crystal	symmetry	system	functional	remark	ionisation energy [eV]	lab value
Hg2ZnSeTe2	Imm2	(100) surface, 4.4 Å film	LDA	-	5.41	-
Mg2SnS3	P-3m1	(10-10) surface, 13.1 Å film	r2SCAN	-	4.32	-
Li9Bi2Sb(001)	Immm	7.0 Å slab	r2SCAN	-	4.23	-
AlN(11-20)	-	9.4 Å slab	PBE	-	5.82	AlN (P63mc): ionisation energy = 9.5 eV (air-exposed epitaxial film, unchanged after sputter and anneal, synchrotron ARUPS)
GeSiN2O	Cm	(010) surface, 9.0 Å film	PBE+D3	-	6.53	-
AlNbO4(010)	Pnc2	4.6 Å slab	r2SCAN	-	9.13	-
B1 ZnO(001)	-	4.3 Å slab	PBE+D3(BJ)	-	5.20	ZnO (P63mc): ionisation energy = 7.82 eV (photothreshold)
In2NP(11-20)	P3m1	3.9 Å slab	PBE	-	5.34	-
WSSe	P3m1	two-dimensional crystal, 1-layer-thick film	PBE	doubtful	5.76	-
ScIn2Al3N6(10-10)	P31m	14.8 Å slab	PBEsol	-	5.42	-
C	Fd-3m	(110) surface, 3.8 Å film, hydrogen-capped	vdW-DF-cx	-	3.98	-
Sb2STe2	-	neutral S vacancy in a sheet, 35-atom host supercell	PBEsol	doubtful	5.01	-
WS2	P63/mmc	sheet, 1 layer	optB88-vdW	-	5.93	WS2 (R3m): ionisation energy = 5.74 eV (film, 1 layer)
orthorhombic Sr2Si(010)	-	5.2 Å slab	PBEsol	-	0.55	-
Ba3In2O6(101)	I4/mmm	4.1 Å slab	rev-vdW-DF2	-	4.62	-
rock-salt PbTe(001)	Fm-3m	12.9 Å slab	HSE06@PBE	-	4.75	PbTe (Fm-3m): ionisation energy = 5 eV (photoemission threshold)
Si2N2O	-	thin film exposing the (110) face, ≈9 Å thick, N → Sb substitution at the outermost N sites	PBEsol	-	4.98	-
LaY2LuO6(11-20)	P3m1	5.5 Å slab	HSE06@PBE	-	5.30	-
alpha-V2O5	Pmmn	(010) surface, 5.8 Å film	PBEsol	-	6.69	-
GaAlP2(100)	P-4m2	5.8 Å slab	PBE	-	5.57	-
r-BN	-	two-dimensional crystal, 3-layer	rSCAN	doubtful	5.91	-
In4GaSb5(100)	Imm2	4.6 Å slab	WC	-	4.73	-
Al2TeSe	R3m	two-dimensional crystal, 4-layer	PBEsol+D3(BJ)	doubtful	5.27	-
Ge2SSe	P2_1/m	two-dimensional crystal, 3-layer	r2SCAN+rVV10	-	4.90	Ge2SSe (alloy, Pnma): ionisation energy = 5.6 eV (XPS)
wurtzite CdTe(10-10)	-	11.9 Å slab	HSE06@PBE	-	5.67	CdTe (F-43m): ionisation energy = 5.78 eV
Mg2CdZnO4(010)	Amm2	16.0 Å slab	PBE+D3	-	5.60	-
InGaSe2	-	two-dimensional crystal	PBEsol	doubtful	5.91	-
SnSiSSe3	-	two-dimensional crystal	PBE	doubtful	5.77	-
Hg3O2Cl2(001)	P2_1/c	9.6 Å slab	PBE+D3	doubtful: the cells may differ in a second way, such as a distortion that only some of them made, so their differences needn't come from the stated change	6.98	-
MgCdCl4	C2/m	two-dimensional crystal, 1-layer-thick film	PBEsol+D3(BJ)	-	7.91	-
Ga2AlP2Sb	-	(11-20) film, about 8 Å thick (on the ordered crystal's own axes)	RPBE	-	4.95	-
InAl3As4(010)	Cm	10.2 Å slab	PBEsol+D3(BJ)	-	5.25	-